crystal & space group & case & functional & remark & result & measured \\
\hline
TaNi & P4/mmm & on the lattice of TaPd & r²SCAN+SOC & - & magnetization M 0.1 μ_B/atom & - \\
SrMgZn$_{4}$ intermetallic & P6/mmm & - & HSE06 & - & enthalpy of formation -0.2 eV per atom & - \\
Pd$_{7}$Cd intermetallic & Fm$\bar{3}$m & uniaxial [110] strain of -1.2% & HISS & - & average volume per atom 15 A^3/atom & - \\
YAlO3 & R32 & - & optB88-vdW & - & effective mass of electrons 0.54 m₀ & - \\
MnPd5P & P4/mmm & on the lattice of MnNi5P & PBEsol & - & magnetization M 0.6 μ_B/atom & unstrained MnPd5P (anti-CeCoIn5-type tetragonal, P4/mmm): saturation moment per atom 0.5714 μB (powder, 2 K, isothermal magnetization) \\
titanium sulfide (Ti$_{2}$S) & P$\bar{3}$m1 & - & optB88-vdW & - & density of states within about 0.2 eV of the Fermi energy 0.497 states/eV per atom & - \\
Sr$_{4}$SbTe$_{2}$Cl & I4/mmm & under biaxial strain of -1.2% in the (100) plane & r2SCAN & without LO-TO splitting & ω$_{max}$(Γ) 148 1/cm & - \\
niobium tantalum carbide (NbTa$_{5}$C$_{6}$) & P$\bar{3}$m1 & - & optB88-vdW & - & computed bandgap energy 0.0 eV & - \\